Computed values

Formula, Symmetry, Case, measured, Method, Remark, Result
AlB5N6, "P-62m, No. 189", uniaxially strained by -4.5% along [1-100], -, PBE+D3, -, effective mass of electrons 0.69 m_e
NbRe3S4Te4, "R3m, No. 160", -, -, GGA-PBE, -, electronic density of states near the Fermi level (within about 0.4 eV) 0.390 states/eV per atom
GdIr3, "Pm-3m, No. 221", -, -, GGA-PBEsol, -, electronic density of states near the Fermi level (within about 0.2 eV) 1.015 states/eV per atom; average band velocity magnitude at EF 4.255 10⁵ m/s; degree of spin polarisation around EF 13.21 %; maximum site-projected spin moment 6.743 Bohr magnetons
TaNb3CN3, "R3m, No. 160", -, -, LDA, doubtful: it includes the strain energy of another functional's geometry, formation energy -1.2 eV per atom
CsNaPdI2Br4, "I-4m2, No. 119", pressurized to 1.5 GPa, -, LDA, -, average volume per atom 29 Å³ per atom
Ce2BiO2, "I4/mmm, No. 139", biaxially strained by +3% in the (100) plane, -, SCAN, -, degree of spin polarisation around EF 75.97 %; maximum site-projected spin moment 0.743 Bohr magnetons
face-centered cubic iridium, -, -, volume = 14.15 Å³/atom (diffraction), LDA, -, average volume per atom 14 Å³ per atom
cobalt(II) telluride (CoTe), "P63/mmc, No. 194", "biaxially strained by +1.5% in the (0001) plane, cell otherwise fixed", -, GGA-PBE, -, average distance from each atom to its closest neighbor 2.647 Å; minimum distance from Te to its nearest neighbors 2.647 Å; distance from Te to its farthest first-shell neighbor 2.647 Å
YSc2Al2N5, Imm2, -, -, LDA, -, average volume per atom 11 Å³ per atom
InI, Cmcm, at 1.5 GPa, -, mBJ, -, computed direct band gap 1.382 eV
WTiO4, "Cmmm, No. 65", pressurized to 2 GPa, -, optB88-vdW, -, electronic density of states near the Fermi level (within about 0.2 eV) 0.635 states/eV per atom
Mg3Cd3Cu2O8, Pmm2, -, -, GGA-PBE, -, computed bandgap 0.0 eV
Rb4MnGe2O7, "P-1, No. 2", -, -, PBE+U, -, maximum site-projected spin moment 4.570 Bohr magnetons
CoWP, "Pnma, No. 62", pressurized to 3 GPa, -, LDA, -, average volume per atom 12 Å³ per atom
TaNbS2F4, "P4/mmm, No. 123", uniaxially strained by -3% along [100], -, GGA-PBEsol, -, unit-cell parameter c 9.359 Å; ρ_calc 4.605 g/cm^3; average distance from each atom to its closest neighbor 2.070 Å; minimum distance from Nb to its nearest neighbors 1.965 Å; distance from Nb to its farthest first-shell neighbor 2.030 Å; average Poisson strain 0.180 %
Pt3CoSi4, "P21/m, No. 11", "biaxially strained by +3% in the (010) plane, cell otherwise fixed", -, GGA-PBEsol, -, electronic density of states near the Fermi level (within about 0.4 eV) 0.285 states/eV per atom; strain energy Es 32.75 meV atom⁻¹; mean in-plane stress (negative in compression) 11.61 GPa